DFT results

| compound | symmetry | case | measured | theory | remark | average volume per atom [Å3/atom] |
|---|---|---|---|---|---|---|
| tetragonal Ag3Cu | I4/mmm | - | - | HSE | - | 16.4 |
| vacancy-ordered double perovskite cesium tin(IV) bromide | - | - | - | PET-OMat-S (machine-learned potential) | - | 39.8 |
| Nb4Mo | I4/m | - | - | PET-OMAD-S (machine-learned potential) | - | 17.1 |
| tetragonal Ti2Si | I4/mcm | - | - | r²SCAN | - | 15.4 |
| cubic MgTiIrGa | F-43m | - | - | r²SCAN | - | 14.9 |
| Ti2NiSi | P4/mmm | - | - | SevenNet-l3i5 (machine-learned potential) | - | 13.8 |
| rhombohedral CaIn2TiO6 | R3 | pressure: 3 GPa | - | MACE-MPA-0+D3(BJ) (machine-learned potential) | - | 12.4 |
| tetragonal Rb4Li4TeSe3 | I4mm | - | - | PET-OMat-S (machine-learned potential) | - | 28.8 |
| monoclinic Zn2Sn2AsSb3 | C2 | - | - | vdW-DF3-opt2 | - | 30.2 |
| monoclinic YScS3 | C2/m | - | - | rVV10 | - | 23.6 |
| trigonal PdTeSe | P3m1 | - | - | MS0 | - | 21.7 |
| tetragonal SrCuBr4 | I4/mcm | - | - | GGA-PBEsol | doubtful | 28.3 |
| orthorhombic bismuth(III) phosphate | Cmcm | pressure: 8 GPa | BiPO4 (P21/m) at ambient pressure: volume 13.44 Å³/atom (diffraction) | r2SCAN+D4 | - | 12.3 |
| orthorhombic Ti2Mg | Cmcm | - | - | GGA-PBEsol | - | 17.9 |
| La2CrMoO8 | C2 | +2% uniaxial strain along [001] | - | r²SCAN | - | 13.7 |
| rhombohedral InC3O6H3 | R3m | - | - | GGA-PBEsol | - | 8.9 |